Simulation summary

Q: What does DFT-r2SCAN give for Au<sub>2</sub>WS<sub>4</sub> (gold tungsten sulfide) (I-42m)?
A: The effective mass of electrons is 0.46 mₑ.

Task: estimate the DFT-PBEsol result for SrZn<sub>4</sub>S<sub>5</sub> (strontium zinc sulfide) (C2/m).
Answer: lowest optical-branch frequency at the BZ center (negative for an imaginary mode) -104.4 cm⁻¹

Task: estimate the DFT-PBEsol result for GaAlB<sub>2</sub>N<sub>4</sub> (Amm2).
Answer: B<sub>0</sub> 267 GPa

Q: What does DFT-PBEsol give for KCa2InCl6 (R3)?
A: The isotropic shear modulus μ (Hill approximation) is 9.26 GPa, the VRH-averaged elastic modulus E is 24.70 GPa, the elastic stiffness coefficient c<sub>11</sub> is 42.26 GPa, the elastic stiffness coefficient c<sub>12</sub> is 25.16 GPa and the elastic stiffness coefficient c<sub>13</sub> is 18.55 GPa.

Q: What does DFT-PBEsol give for SrMnIrP<sub>2</sub> (strontium manganese iridium phosphide) (I-4m2)?
A: The elastic stiffness coefficient c<sub>33</sub> is 85.39 GPa, the elastic stiffness coefficient c<sub>44</sub> is 45.01 GPa, the VRH Poisson's ratio is 0.253, the aggregate compressional wave velocity V<sub>P</sub> is 4.701 km s⁻¹, the speed of sound (shear waves, polycrystal) is 2.704 km s⁻¹ and the θ<sub>D</sub>^el is 346.2 K.

Task: estimate the optB86b-vdW result for Al<sub>4</sub>BSb<sub>5</sub> (R3m).
Answer: average DOS within approximately ±0.2 eV of the Fermi level 0.035 states/eV per atom

Q: What does TASK give for 2H-SnS2 (P-3m1)?
A: The theoretical band gap E<sub>g</sub> is 2.2 eV.
When it is measured, the band gap is 2.34 eV (indirect absorption edge at 5-300 K).

Q: What does LDA+SOC give for C<sub>3</sub>IN (P2<sub>1</sub>/m) (under 3 GPa)?
A: The lowest optical-branch frequency at the BZ center (negative for an imaginary mode) is 53.38 cm⁻¹.